| compound | space group | case | method | result | measured |
|---|---|---|---|---|---|
| CuCoAl<sub>2</sub> | P4/mmm, No. 123 | - | PBE | density of states within about 0.2 eV of the Fermi energy 0.378 states/eV per atom; avg. Fermi velocity v<sub>F</sub> 5.559 10⁵ m/s; near-E<sub>F</sub> spin polarization 3.15 %; largest atomic spin magnetic moment 0.481 Bohr magnetons | - |
| HfRbCsI<sub>6</sub> | F-43m, No. 216 | - | PBEsol | Hill shear modulus 5.90 GPa; Young's modulus (Voigt–Reuss–Hill average) 15.07 GPa; C11 16.47 GPa; C12 8.63 GPa; C44 7.76 GPa | - |
| MgZnO2 | Pmn21 | +1.6% biaxial strain in the (001) plane | HSE06@PBE | computed energy gap 3.52 eV | Mg0.5Zn0.5O (alloy): band gap 4.5 eV (film) |
| B2 ruthenium aluminide | Pm-3m, No. 221 | - | PBEsol | density of states within about 0.2 eV of the Fermi energy 0.778 states/eV per atom; avg. Fermi velocity v<sub>F</sub> 5.660 10⁵ m/s; Hill shear modulus 116.0 GPa; Young's modulus (Voigt–Reuss–Hill average) 296.3 GPa; C11 340.9 GPa; C12 162.3 GPa | shear modulus 106 GPa (polycrystal, experimental column of Table 8), Young's modulus 267 GPa (B2) |